Calculated properties

* As2K2OSc2 (space group I4/mmm), point defect As_i^{0}, 35-site supercell: HSE06 hybrid DFT computed widest gap in the density of states around E_F 0.276 eV, computed HOMO-LUMO gap 0.000 eV
* orthorhombic AgAlO2, point defect Ru_Ag, site fraction 1/8: HSE06 hybrid DFT (remark: doubtful) computed widest gap in the density of states around E_F 0.708 eV, cell spin magnetic moment 3 Bohr magnetons [expt.: undoped AgAlO2 (orthorhombic β, Pna21): band gap 2.95 eV]
* Cs2LiBi intermetallic (space group Cmcm), point defect Sn_Bi, site fraction 1/8: evGW0@r²SCAN (remark: doubtful: the step to a band edge, which was taken from another method's bands, may not hold here) computed widest gap in the density of states around E_F 0.818 eV, computed HOMO-LUMO gap 0.818 eV
* lanthanum cobalt nitride (LaCoN3) (space group C2/m): HSE06 hybrid DFT computed widest gap in the density of states around E_F 1.414 eV, computed HOMO-LUMO gap 1.414 eV
* cubic antiperovskite AuORb3, point defect Zn_Au, site fraction 1/7: HSE06 hybrid DFT computed widest gap in the density of states around E_F 0.851 eV, computed HOMO-LUMO gap 0.000 eV
* CdSiP2 (space group I-42d), Au substituting for Cd, 1 in 10: PBEsol+D3(BJ) computed widest gap in the density of states around E_F 0.875 eV, computed HOMO-LUMO gap 0.000 eV [expt.: undoped CdSiP2 (I-42d): band gap 2.2 eV]
* cinnabar (HgS) (space group P3221): MS-PBEl computed widest gap in the density of states around E_F 1.986 eV, computed HOMO-LUMO gap 1.986 eV [expt.: band gap 2.1 eV (red HgS)]
* Be2Zn4SSe5 (space group P3m1), neutral S-on-Se antisite (site 4 of 5), 48-atom cell: RS-DDH computed widest gap in the density of states around E_F 2.983 eV, computed HOMO-LUMO gap 2.983 eV
* strontium tin oxide (Sr2SnO4) (space group Cmce): HISS computed widest gap in the density of states around E_F 5.863 eV, computed HOMO-LUMO gap 5.863 eV [expt.: optical gap 4.6 eV (roughly, at an unstated temperature, by optical absorption)]
* Ag2SSe3SiSr (space group P1), point defect V_Se^{0} (site 1 of 3), 32-site supercell: r²SCAN+D3(BJ) computed widest gap in the density of states around E_F 1.360 eV, computed HOMO-LUMO gap 1.360 eV
* magnesium vanadium oxide (MgV2O5) (space group Cmcm): DD-RSH-CAM (remark: doubtful) computed widest gap in the density of states around E_F 6.013 eV
* magnesium iridium oxide (Mg3IrO6) (space group R-3): sX-LDA (remark: not the ground state) computed widest gap in the density of states around E_F 1.504 eV, computed HOMO-LUMO gap 1.504 eV, maximum spin magnetic moment on a single atom 1.901 Bohr magnetons
* Au2BiRb4Sb (space group Amm2), point defect Mn_Au, site fraction 1/8: HSE06 hybrid DFT computed widest gap in the density of states around E_F 0.699 eV, computed HOMO-LUMO gap 0.327 eV, cell spin magnetic moment 4 Bohr magnetons, maximum spin magnetic moment on a single atom 4.215 Bohr magnetons
* Cl2Cu2O5Te2 (space group P-4), point defect Br_Cl, site fraction 1/8: r2SCAN meta-GGA (remark: not the ground state) computed widest gap in the density of states around E_F 1.140 eV, computed HOMO-LUMO gap 1.099 eV
* BaSiP2O8 (space group C2/m), Mo substituting for Si, 1 in 4: vdW-DF2 computed widest gap in the density of states around E_F 1.801 eV, computed HOMO-LUMO gap 0.252 eV
* γ-TeO2 (space group P212121), V substituting for Te, 1 in 8: HSEsol (remark: doubtful) computed widest gap in the density of states around E_F 2.861 eV [expt.: undoped TeO2 (α, P41212): optical gap 3.75 eV]
* wurtz-stannite Ag2CdGeS4, point defect Ga_Ag, site fraction 1/8: DFT-LDA computed widest gap in the density of states around E_F 0.818 eV, computed HOMO-LUMO gap 0.818 eV [expt.: undoped Ag2CdGeS4 (Pna21): band gap 2.32 eV (UV/vis/NIR diffuse reflectance)]
* CuFHO (space group P21/c): DFT (PBEsol) (remark: doubtful) computed widest gap in the density of states around E_F 2.017 eV
* barium tungsten oxide (BaWO4) (space group C2/c), vanadium dopant on a tungsten site, site fraction 1/4: DFT (PBEsol) (remark: doubtful: it relaxed to a cell whose proportions differ from the given one's by over 8%) computed widest gap in the density of states around E_F 3.720 eV, computed HOMO-LUMO gap 0.000 eV
* InGa3Al3N7 (space group R3m), neutral N vacancy (site 4 of 7), 42-atom cell: r²SCAN+rVV10 computed widest gap in the density of states around E_F 1.645 eV, computed HOMO-LUMO gap 0.000 eV
* AlAs2In3P2 (space group C2), point defect V_Al^{0}, 32-site supercell: r²SCAN+D4 computed widest gap in the density of states around E_F 1.008 eV, computed HOMO-LUMO gap 0.000 eV
* hexagonal GaS: PBEsol0 computed widest gap in the density of states around E_F 2.996 eV, computed HOMO-LUMO gap 2.996 eV [expt.: band gap 2.53 eV]
* In3Ga3AlSb7 (space group Cm), neutral In-on-Ga antisite (site 2 of 3), 42-atom cell: r²SCANh computed widest gap in the density of states around E_F 0.429 eV, computed HOMO-LUMO gap 0.429 eV
* epsilon-MoO3, point defect Sn_Mo, site fraction 1/8: HSE06 hybrid DFT computed widest gap in the density of states around E_F 2.387 eV, computed HOMO-LUMO gap 2.387 eV, cell spin magnetic moment 2 Bohr magnetons, maximum spin magnetic moment on a single atom 0.862 Bohr magnetons [expt.: undoped MoO3 (α, orthorhombic, Pnma): optical gap 3.1 eV (powder, 298 K, approximate, UV-Vis diffuse reflectance)]